Young's modulus: calculated and measured

GaSb-I. Calculations give 87.3 GPa with LAK, 68.3 GPa with RPBE, 89.7 GPa with PBE0, 84.06 GPa with r2SCAN, 73.05 GPa with PET-MAD-S 1.6+D3(BJ) (machine-learned potential), 83.48 GPa with LDA, 70.84 GPa with PBE and 87.7 GPa with r²SCAN+D3. Measurements give 76 GPa (sphalerite), 88 GPa (zincblende, isotropic polycrystal average) and 85 GPa (polycrystal, 298 K).

AlB2-type ZrB2. Calculations give 538 GPa with r2SCAN, 579 GPa with PBE0, 550.5 GPa with PBEsol, 567.2 GPa with HSE06, 524 GPa with PBE, 556 GPa with PBE+D3, 511 GPa with revPBE and 568 GPa with LDA. In the lab it is 503 GPa (297 K), 450 GPa (ceramic) and 500 GPa (ceramic, 298 K).

beta-Sn (I41/amd). Calculations give 32.96 GPa with PET-OMAD-S (machine-learned potential), 68 GPa with r²SCAN+rVV10, 39.91 GPa with PBEsol, 33.32 GPa with MACE-MPA-0 (machine-learned potential), 66 GPa with r2SCAN and 64.26 GPa with LDA. Measurements give 44.3 GPa (tensile), 44 GPa (β (tetragonal)), 54 GPa (β) and 50 GPa (β, 298 K).

413 MAX phase AlTi4N3. Calculations give 403 GPa with LDA, 386 GPa with PBEsol, 391 GPa with r2SCAN, 405 GPa with r²SCAN+D3, 405 GPa with HSE06, 374 GPa with optB86b-vdW, 360 GPa with PBE and 350 GPa with revPBE. In the lab it is 310 GPa.

CoSb3 skutterudite. Calculations give 166 GPa with r²SCAN+D3, 164 GPa with LDA, 145 GPa with rev-vdW-DF2, 160 GPa with r2SCAN, 164 GPa with r²SCAN+D4, 141 GPa with PBE, 167 GPa with HSE06 and 170 GPa with PBE0. Measurements give 148 GPa (ultrasound and nanoindentation) and 136 GPa (skutterudite, 298 K, 99% dense).

Ruddlesden-Popper Ba3Zr2S7 (P42/mnm). Calculations give 65 GPa with r²SCAN+rVV10. Experiment gives 69 GPa (nanoindentation of a single crystal).

scheelite LiYF4. Calculations give 94 GPa with B3LYP, 93.5 GPa with PBE0, 93 GPa with HSE06, 90 GPa with r2SCAN, 89 GPa with r²SCAN+rVV10, 86.5 GPa with PBEsol, 85.8 GPa with PBE and 90.4 GPa with LDA. In the lab it is 75 GPa and 92 GPa (Voigt average of ultrasonic elastic constants).

C40 NbSi2. Calculations give 297.2 GPa with PET-OMat-S (machine-learned potential), 357.5 GPa with r2SCAN, 286 GPa with PET-OMAD-S (machine-learned potential), 333 GPa with PBE and 354.4 GPa with PBEsol. Measurements give 362.8 GPa.

CaMgSi2O6 (C2/c). Calculations give 114 GPa with r2SCAN. In the lab it is 170 GPa (diopside, sintered bioceramic) and 165 GPa (diopside, polycrystal, quasi-isotropic average).

gamma-Ni. Calculations give 298 GPa with LDA, 227.6 GPa with SevenNet-l3i5 (machine-learned potential), 244.3 GPa with PBE, 283 GPa with r²SCAN+rVV10, 280.8 GPa with PBEsol, 274.3 GPa with LAK, 279 GPa with r2SCAN and 245.9 GPa with WC. Measurements give 200 GPa (annealed), 214 GPa (293 K) and 207 GPa (fcc, average).

V5Si3 (I4/mcm). Calculations give 323 GPa with r2SCAN and 323 GPa with PBEsol. In the lab it is 257 GPa (D8m).

W2C (P-31m). Calculations give 451 GPa with r2SCAN, 462 GPa with PBEsol and 354.5 GPa with PET-OMAD-S (machine-learned potential). Experiment gives 444 GPa (polycrystal, extrapolated to zero porosity from the density dependence).

face-centered cubic Pb. Calculations give 29.5 GPa with r2SCAN, 32.4 GPa with r²SCAN+D3, 35.71 GPa with LDA, 34.9 GPa with AM05, 33.9 GPa with optB86b-vdW, 30.4 GPa with PBE, 34 GPa with PBEsol and 37.8 GPa with revPBE+D3. In the lab it is 16 GPa (fcc, 298 K), 15.9 GPa (fcc) and 15.69 GPa (298 K).

rock-salt SnTe. Calculations give 65.7 GPa with rVV10, 67.64 GPa with PBE, 71.4 GPa with vdW-DF3-opt2, 52.61 GPa with MACE-MPA-0 (machine-learned potential), 74.82 GPa with r2SCAN, 76.34 GPa with PBEsol, 73.4 GPa with PBE0 and 77.8 GPa with r²SCAN+D3. Measurements give 51.2 GPa (ultrasonic pulse echo).

sinoite (Si2ON2). Calculations give 232.1 GPa with PET-OMAD-S (machine-learned potential), 239 GPa with r²SCAN+rVV10, 223 GPa with PBEsol, 227 GPa with AM05, 247 GPa with HSE06, 227 GPa with PBE, 221 GPa with rVV10 and 227 GPa with LDA. Experiment gives 220 GPa (ceramic, hot-pressed) and 230 GPa (ceramic, extrapolated to zero porosity, MgO additive, ultrasonic phase comparison).

β-Y2Si2O7 (C2/m). Calculations give 134.8 GPa with CHGNet 0.3.0 (machine-learned potential), 156 GPa with PET-OMAD-S (machine-learned potential), 157 GPa with PBEsol, 164 GPa with r2SCAN, 162 GPa with r²SCAN+rVV10, 156.8 GPa with PBE and 151 GPa with MACE-MPA-0 (machine-learned potential). Measurements give 188 GPa (beta (type C), ceramic, 300 K, nanoindentation) and 170 GPa.